DFT results

| formula | space group | case | functional | remark | result | measured |
|---|---|---|---|---|---|---|
| Zn₃SiGe₂P₆ | #5 | - | B3LYP | - | average volume per atom 20.5 A^3/atom | - |
| MgScIrRh | F-43m | - | DFT-LDA | - | ΔEf -0.74 eV/atom | - |
| Fr₂ScInI₆ (francium scandium indium iodide) | #225 | - | DFT (PBEsol) | without LO-TO splitting | highest-frequency Γ mode without LO–TO splitting 198 cm^-1 | - |
| ScHf2Rh3 | P4/mmm | - | HISS | - | D(E) averaged from about 0.2 eV below to about 0.2 eV above EF 0.497 states/eV per atom | - |
| RbAlSi (rubidium aluminum silicide) | #194 | - | rMGGAC | - | hole eff. mass (directional harmonic avg.) 0.297 m₀ | - |
| Cd₂SrAs₂O₈ | #148 | - | DFT (PBEsol) | - | modulus of rigidity (Hill average) 22.99 GPa; modulus of elasticity (Hill average) 63.57 GPa; C11 151.2 GPa; C12 95.30 GPa; C13 65.62 GPa; C33 95.84 GPa | - |
| Sr₄N₂BrI | #166 | - | DFT (r2SCAN) | without LO-TO splitting | highest-frequency Γ mode without LO–TO splitting 427 cm^-1 | - |
| Cu2ZnSnSe4 | I-42m | - | DFT (PBEsol) | - | average volume per atom 22.7 A^3/atom | volume 22.93 Å³/atom (diffraction) |
| barium hexafluoronickelate(IV) (BaNiF₆) | #166 | under uniaxial strain of -1% in the [1-100] direction | vdW-DF3-opt2 | - | strain energy 0.343 meV per atom; uniaxial stress (+ tensile, − compressive) -0.835 GPa | - |
| SrCoAl₆ intermetallic | #123 | - | vdW-DF2 | - | theoretical Eg 0.00 eV | - |
| Ba2MgS2I2 | I4/mmm | - | PET-OMat-S+D3(BJ) (machine-learned potential) | - | ΔEf -2.02 eV/atom | - |
| Rb₂TeBr₄I₂ | #12 | - | DFT (r2SCAN) | - | wavenumber of the lowest-lying optical phonon at the Brillouin zone centre (negative if imaginary) 23.05 cm^-1; direction-averaged optical dielectric constant 4.055; direction-averaged n(0) 2.014 | - |
| NbWRu₆Si₄ (niobium tungsten ruthenium silicide) | #139 | - | hybrid DFT (HSE06) | - | average volume per atom 13.1 A^3/atom | - |
| KBeAs (potassium beryllium arsenide) | #187 | - | DFT (PBEsol) | - | Debye temperature (elastic) 375.0 K | - |
| TiHfGe₂C₄ | #156 | - | DFT (r2SCAN) | - | mass per unit volume 6.547 g/cm^3; mean distance to the closest neighbouring atom 2.025 Å; cell length a 3.329 Å; unit cell dimension c 11.09 Å; mean bond length between the Ge site and its 4 nearest neighbours 2.019 Å | - |
| Sr2AsCl | R-3m | - | PBEsol+D3 | - | hole eff. mass (directional harmonic avg.) 0.547 m₀; modulus of rigidity (Hill average) 20.62 GPa; modulus of elasticity (Hill average) 51.16 GPa; C11 68.39 GPa; C12 20.37 GPa | - |